First-principles data

monoclinic Mo4Se7Te [Pm], (001)-plane biaxial strain: +1.5%
functional: GW (G₀W₀@PBE)
calculated smallest direct gap: 1.240 eV

orthorhombic La3ReO8 [Cmcm]
functional: PBEsol0
calculated smallest direct gap: 3.609 eV

WTe2, 2D form, uniaxially strained in-plane by +0.8%, normal to a shortest lattice vector
functional: HSE06@PBE
remark: doubtful: the step to a band edge, which was taken from another method's bands, may not hold here
calculated smallest direct gap: 1.745 eV

rhombohedral MgBi2TiO6 [R-3]
functional: B3LYP
calculated smallest direct gap: 4.134 eV

trigonal TiSi5C6 [P3m1]
functional: LDA
calculated smallest direct gap: 1.204 eV

tetragonal K2Ca2AsP [P4mm]
functional: GW (G₀W₀@PBE)
calculated smallest direct gap: 2.133 eV

rhombohedral Cs3RbClI3 [R-3m], (10-10)-plane biaxial strain: +2%
functional: HSE06@PBE
calculated smallest direct gap: 4.640 eV

B3 TiC
functional: GW (G₀W₀@PBEsol)
calculated smallest direct gap: 0.914 eV

HfSnS4, 2D form
functional: r²SCAN
calculated smallest direct gap: 1.348 eV

hexagonal WMoTe4 [P-6m2], [1-100]–[0001] shear strain: +2.4%
functional: HSE06@PBE
calculated smallest direct gap: 1.467 eV

rock-salt CsCl
functional: PBEsol
calculated smallest direct gap: 4.739 eV
experimental value: CsCl (CsCl type, Pm-3m): band gap = 8.3 eV (mostly low-temperature values)

6H-ZnS [P63mc], started as P63mc
functional: PW91+U
calculated smallest direct gap: 2.636 eV
experimental value: band gap = 3.84 eV (6H)

monoclinic CdZnW2O8 [P2], +3% biaxial strain parallel to (010), zero out-of-plane strain
functional: HSE06@PBE
calculated smallest direct gap: 4.764 eV

α-WO3 [P4/nmm]
functional: PBE
calculated smallest direct gap: 0.625 eV
experimental value: WO3 (P21/c): smallest direct gap = 3.5 eV (direct optical gap, photoelectrochemical)

monoclinic MgZnO2 [Cm], uniaxial strain ε = -0.75% along [100]
functional: LDA
calculated smallest direct gap: 1.820 eV
experimental value: MgZnO2 (alloy, P63mc): band gap = 4.5 eV (film)

CdZn2S3 [P63mc]
functional: PBEsol
calculated smallest direct gap: 1.475 eV

hexagonal Cs2Zn3N2Se [P6/mmm]
functional: mBJ
calculated smallest direct gap: 1.816 eV

rock-salt MgTe
functional: PBE
calculated smallest direct gap: 2.322 eV
experimental value: MgTe (F-43m): band gap = 3.5 eV (quoted in the Experimental column of Table 1)

trigonal HfSnSe4 [P-3m1], (0001)-plane biaxial strain: -0.8%
functional: PBE+D3(BJ)
calculated smallest direct gap: 0.903 eV

monoclinic Mg2GeSiN4 [Pc], under uniaxial strain of +2% in the [100] direction, other dimensions fixed
functional: HSE06@PBE
calculated smallest direct gap: 4.997 eV

rorisite (CaFCl)
functional: HSE06
calculated smallest direct gap: 7.252 eV

Sb2SeTe2, 2D form, in-plane εxx = εyy = -1.5%
functional: HSE06
calculated smallest direct gap: 1.161 eV

anatase-type SnO2, uniaxial strain ε = +3% along [001]
functional: PBE0@PBE
calculated smallest direct gap: 4.494 eV
experimental value: unstrained SnO2 (P42/mnm): band gap = 3.5 eV (approximate)

tetragonal SnSi4C5 [I-4]
functional: PBEsol
calculated smallest direct gap: 2.054 eV

tetragonal BaSrTiO4 [I4mm]
functional: HSEsol
calculated smallest direct gap: 3.513 eV

rhombohedral ScInGa2O6 [R3]
functional: PBE
calculated smallest direct gap: 2.725 eV

orthorhombic WMo3Te8 [Pmm2], (010)-plane biaxial strain: +1%
functional: HSE06@PBE
calculated smallest direct gap: 1.285 eV

Ga3AlN4 [Pm]
functional: HSE06@PBE
calculated smallest direct gap: 3.721 eV
experimental value: Ga3AlN4 (alloy, P63mc): band gap = 3.95 eV (film, 106 nm, 300 K, spectroscopic ellipsometry)

SnBiSbS4, 2D form
functional: PBEsol
calculated smallest direct gap: 0.831 eV

Mg3ZnS3Se [Pmm2], -1% biaxial strain in the (001) plane
functional: HSE06@PBE
calculated smallest direct gap: 3.635 eV

monoclinic wolframite ScNbO4, (001)-plane biaxial strain: +1%
functional: PBEsol
calculated smallest direct gap: 3.558 eV
experimental value: unstrained ScNbO4 (monoclinic wolframite-type, P2/c): band gap = 4.8 eV (powder, UV-vis diffuse reflectance)

orthorhombic SnSiO4 [C222_1], (001)-plane biaxial strain: -1%
functional: HSE06@PBE
calculated smallest direct gap: 4.845 eV